Simulation summary

| Compound | Space group | System | Method | Remark | Result | observed |
|---|---|---|---|---|---|---|
| AuAsO₂ | P2₁/m, No. 11 | under biaxial strain of +0.8% in the (001) plane | DD-RSH-CAM | - | calculated E_g^dir 3.273 eV | - |
| AlCuI₄ | I4̄, No. 82 | - | DFT-LDA | without LO-TO splitting | highest optical phonon frequency at Γ 327 1/cm | - |
| CdRbClBr₂ | P2₁/m, No. 11 | - | WC | - | mean atomic volume 32.0 Å³/atom | - |
| RbAsTe₂ | R3m, No. 160 | - | GGA-PBEsol | - | calculated E_g^dir 1.080 eV | - |
| CaIrO3-type MgSiO₃ | - | shear strain of +1.12% between the [010] and [100] directions | PBEsol+D3(BJ) | - | strain-induced change in total energy 0.337 meV atom⁻¹; shear stress τ 1.195 GPa | - |
| Ag₃SbO₄ | P4̄3n, No. 218 | - | WC | doubtful: it includes the strain energy of another functional's geometry | E_form -0.51 eV/atom | - |
| GaAs | P4₂/mnm, No. 136 | under biaxial strain of +2.4% in the (001) plane | GFN1-xTB (tight binding) | - | mean atomic volume 26.2 Å³/atom | unstrained GaAs (F-43m): volume = 22.59 Å³/atom (diffraction) |
| Hf3ZrCl8 | R3m | - | r2SCAN+rVV10 | doubtful: it includes the strain energy of another functional's geometry | E_form -1.91 eV/atom | - |
| Ga₂S₃ | Imm2, No. 44 | - | MS0 | - | calculated E_gap 2.10 eV | Ga2S3 (α, monoclinic, Cc): optical gap = 3.44 eV |
| AuSrGe₃ | I4mm, No. 107 | cell parameters taken from SrAuSn₃ | rSCAN | - | density of states N(E) averaged over approximately E_F ± 0.2 eV 0.408 states/eV per atom | - |
| Pb₃SnLa₄O₄ | I4mm, No. 107 | - | DFT-LDA | - | calculated E_gap 0.00 eV | - |
| Sn₂Cu₅Au | I4/mmm, No. 139 | cell parameters taken from AuCu₅Ga₂ | r2SCAN meta-GGA | - | calculated E_gap 0.00 eV | - |
| TiAl₂MgO₆ | R3, No. 146 | uniaxially strained by -3.6% along [0001] | G0W0+BSE | - | binding energy E_b of the lowest-energy direct exciton 1.097 eV; spectral position of the lowest-energy bright exciton 5.305 eV; refractive index n at 589 nm with electron-hole interaction 1.958 | - |
| CaAgSb | P63mc | - | DFT-LDA | - | mean atomic volume 23.0 Å³/atom | CaAgSb (Pnma): volume = 24.75 Å³/atom (diffraction) |
| BAlPSb | R3m, No. 160 | - | r2SCAN meta-GGA | - | average electron effective mass 0.31 m0 | - |
| MgBe2Se3 | Cc | - | r2SCAN meta-GGA | - | directional harmonic mean hole mass ⟨1/m_h*⟩⁻¹ 0.488 m0; Voigt–Reuss–Hill shear modulus 35.82 GPa; aggregate Young's modulus Y (VRH) 91.44 GPa; ν (Hill average) 0.276; longitudinal sound velocity v_l (polycrystalline) 5.466 km/s | - |
| PbGe3 | R3m | - | PET-MAD-S 1.6 (machine-learned potential) | - | bulk modulus 51 GPa | - |
| PbGe2Te3 | Cm | +2% biaxial strain in the (001) plane | r2SCAN meta-GGA | - | lowest zone-centre optic mode frequency (negative when imaginary) 46.67 1/cm | - |
| Zn₂La₂Ba | Cmmm, No. 65 | - | HSE06 hybrid DFT | - | bulk modulus 18 GPa | - |
| AgLi2PS4 | I-42m | - | r2SCAN meta-GGA | without LO-TO splitting | highest optical phonon frequency at Γ 526 1/cm | - |
| Sn3GeSi | R3m | +5.4% shear strain between [1-100] and [0001] | MACE-MPA-0 (machine-learned potential) | - | lowest zone-centre optic mode frequency (negative when imaginary) 21.65 1/cm | - |
| AlFe₂Ge | P4/mmm, No. 123 | - | PET-OMat-S (machine-learned potential) | - | lowest zone-centre optic mode frequency (negative when imaginary) 144.4 1/cm | - |
| GaAl2BP4 | P3m1 | +1.5% biaxial strain in the (0001) plane | GGA-PBEsol | - | strain-induced change in total energy 4.856 meV atom⁻¹; half-trace of the in-plane stress tensor (compression negative) 2.889 GPa | - |
| Y2SnSe | R-3m | - | GGA-PBEsol | - | mean atomic volume 26.0 Å³/atom | - |
| YSc6InN8 | Cmmm | - | r2SCAN meta-GGA | without LO-TO splitting | highest optical phonon frequency at Γ 661 1/cm | - |
| AgMg₂Eu | Cmcm, No. 63 | - | HSE06 hybrid DFT | - | calculated E_gap 0.00 eV | - |
| IrNi | P4/mmm | - | GGA-PBEsol | - | elastic stiffness coefficient c13 248.1 GPa; elastic stiffness coefficient c33 378.4 GPa; elastic stiffness coefficient c44 202.9 GPa; ν (Hill average) 0.296; longitudinal sound velocity v_l (polycrystalline) 5.457 km/s; shear sound speed (polycrystalline) 2.937 km/s | - |
| TaGaO₄ | I4₁md, No. 109 | - | GGA-PBEsol | - | Debye temperature from elastic constants 531.8 K | - |
| InRbCs₂I₄ | P2/m, No. 10 | - | mBEEF | - | calculated E_gap 3.56 eV | - |
| AlGa₂P₂As | Cm, No. 8 | uniaxially strained by +0.8% along [100] | GGA-PBEsol | - | strain-induced change in total energy 0.520 meV atom⁻¹; tension-positive uniaxial stress 0.991 GPa | - |
| Ta₆O | C2/m, No. 12 | at 15 GPa | GGA-PBEsol | - | mean atomic volume 15.1 Å³/atom | - |
| TiO | P-62m | +3% biaxial strain in the (0001) plane | GGA-PBEsol | - | density of states N(E) averaged over approximately E_F ± 0.2 eV 0.148 states/eV per atom; strain-induced change in total energy 25.19 meV atom⁻¹; half-trace of the in-plane stress tensor (compression negative) 13.02 GPa | - |